Calculated properties

MoRu3Ni2 [Amm2], -2% uniaxial strain along [100] by r²SCAN → average volume per atom 13 Å3/atom
rhombohedral Ba3V2O8 (barium vanadium oxide) [R-3m, #166], -2% biaxial strain in the (0001) plane by HSE → average volume per atom 16 Å3/atom; vs expt.: unstrained Ba3V2O8 (R-3m): volume = 15.79 Å³/atom (diffraction)
rhombohedral Sn2Pb9Si5 (tin lead silicide) [R3m, #160] by GGA-PBEsol → average volume per atom 27 Å3/atom
trigonal ordered WS0.5Se1.25Te0.25 [P3m1, #156] by rev-vdW-DF2 → average volume per atom 20 Å3/atom
cubic V4N (vanadium nitride) [Pm-3m, #221], +1% biaxial strain in the (110) plane by HSE → average volume per atom 11 Å3/atom
trigonal Al6As5Sb [P3m1, #156] by MACE-MPA-0+D3(BJ) (machine-learned potential) → average volume per atom 24 Å3/atom
rocksalt MgSe [Fm-3m, #225], at 2 GPa by WC → average volume per atom 20 Å3/atom
monoclinic C2H8ZnN2O4Te2 [P2_1/c, #14], at 8 GPa by r2SCAN+rVV10 → average volume per atom 10 Å3/atom
tetragonal ordered Al2Sn0.5Ge0.5Te [I-4, #82], -2.4% uniaxial strain along [110] by r²SCAN → average volume per atom 28 Å3/atom
Ba2In5Al3 [P-4m2], +0.75% biaxial strain in the (001) plane by r²SCAN → average volume per atom 28 Å3/atom
HfZrTaSe6 [R3] by rev-vdW-DF2 → average volume per atom 24 Å3/atom
monoclinic C6HBr2N3O6 [C2, #5], at 1.5 GPa by r2SCAN+rVV10 → average volume per atom 13 Å3/atom; vs expt.: C6HBr2N3O6 (C2) at ambient pressure: volume = 14.61 Å³/atom (296 K, diffraction)